Calculations on silver gallium oxide(110) surface (I-42d) (5.4 Å thick film) with PBEsol yield a calculated energy gap of 0.9 eV. Experimentally, bulk AgGaO2 (α, delafossite, R-3m) has a band gap of 2.38 eV.
Calculations on a sheet of Ge2SSe (Pmc2_1) (3 monolayers) with r²SCAN yield a calculated energy gap of 1.3 eV. In experiments on bulk Ge2SSe (alloy, Pnma), the band gap is 1.28 eV (optical absorption).
Calculations on ScAlN2(010) surface (C2/m) (7.6 Å thick film) with HSE03 yield a calculated energy gap of 1.5 eV.
Calculations on Hf3NbN4 (C2/m) with PBE yield a calculated energy gap of 0.0 eV.
With r2SCAN+D3(BJ), we obtain for 4H-tin diselenide a calculated energy gap of 0.4 eV. When SnSe2 (CdI2 type, P-3m1) is measured, the band gap is 0.97 eV (single crystal, 300 K, indirect, forbidden transitions, optical absorption edge).
Calculations on zinc-blende GaAs (F-43m) with PBEsol yield a calculated energy gap of 0.4 eV. As measured, GaAs (F-43m) has a band gap of 1.43 eV (sphalerite, at Γ).
With r2SCAN+D3(BJ), we obtain for ThTe2I2 (C2/m) a calculated energy gap of 1.1 eV.
With PBE+D3, we obtain for Bi2InSbS6 (Cm) a calculated energy gap of 0.8 eV.
With PBE, we obtain for a sheet of Sn2GeTe3Se3 a calculated energy gap of 0.0 eV.
With HSE06, we obtain for Al3P2As(11-20) surface (P3m1) (7.9 Å thick film) a calculated energy gap of 2.0 eV.
Calculations on Ca2SeTe (R3m) with GLLB-SC yield a calculated energy gap of 5.0 eV.
With r²SCAN, we obtain for a sheet of boron nitride a calculated energy gap of 5.2 eV.
With PBE, we obtain for NaBi4O6I (P6/mmm) a calculated energy gap of 1.9 eV.
Calculations on a sheet of WSSe (P3m1) (3 monolayers) with PBE yield a calculated energy gap of 0.5 eV. When WSSe (P3m1) is measured, the optical gap is 1.89 eV (film, 1 layer, 4 K, reflectance contrast and photoluminescence).
Calculations on a (110) film of cesium (ca. 8 Å thick, outermost cesium exchanged for barium) with WC yield a calculated energy gap of 0.0 eV.
With HSE06@PBE, we obtain for a sheet of WMoS2Se2 (Cm) (2 layers) a calculated energy gap of 1.7 eV. Experimentally, WMoS2Se2 (alloy, P63/mmc) has an optical gap of 1.74 eV (nanostructure, UV-Vis absorbance).
Calculations on the (11-20) surface of wurtzite ZnTe (P63mc) (8.7 Å film) with HSE06@PBE yield a calculated energy gap of 2.8 eV. As measured, ZnTe (P63mc) has an optical gap of 3.13 eV (nanostructure, 1.5 nm, (11-20) face, UV-Vis absorption).
With r²SCAN, we obtain for a sheet of WSTe (P-3m1) (5 monolayers) a calculated energy gap of 0.4 eV.
With PBE0, we obtain for Zn6Se2STe3 (P31m) a calculated energy gap of 2.2 eV.
With r²SCAN, we obtain for a sheet of GaSBr (Pmmn) (1 layer thick) a calculated energy gap of 1.8 eV.
Calculations on tin dioxide (P6_3/mmc) with LDA yield a calculated energy gap of 1.9 eV. When SnO2 (P42/mnm) is measured, the band gap is 3.7 eV (n-type).
Calculations on α-tin monosulfide (Pnma) with HSE06@PBE yield a calculated energy gap of 1.4 eV. In experiments on it, the band gap is 1.15 eV (orthorhombic layered, 80 K, optical absorption).
With HSE06, we obtain for lonsdaleite germanium(0001) surface (hydrogen-terminated film, 16.7 Å thick) a calculated energy gap of 0.5 eV.
With HSE06@PBE, we obtain for Zn2SSe(11-20) surface (R3m) (3.9 Å thick film) a calculated energy gap of 3.7 eV.
Calculations on the (0001) surface of MoRu3 (P63/mmc) (12.9 Å film) with LDA yield a calculated energy gap of 0.0 eV.
Calculations on a sheet of BiSbTe3 (R3m) (3 monolayers) with r2SCAN+D3(BJ) yield a calculated energy gap of 0.6 eV.
Calculations on cubic SrTaO3 with HSE06 yield a calculated energy gap of 0.0 eV.
With PBE, we obtain for AuCu2(11-20) surface (P-3m1) (6.8 Å thick film) a calculated energy gap of 0.0 eV.
Calculations on titanium monoselenide(100) surface (Pnma) (12.8 Å thick film) with PBEsol yield a calculated energy gap of 0.0 eV.
With LDA, we obtain for Ge5Si (Imm2) a calculated energy gap of 0.3 eV.
Calculations on SrCaC2O6 (R-3) with HSE06@PBE yield a calculated energy gap of 7.0 eV.
Calculations on Al2AsP (P3m1) with LAK yield a calculated energy gap of 2.4 eV.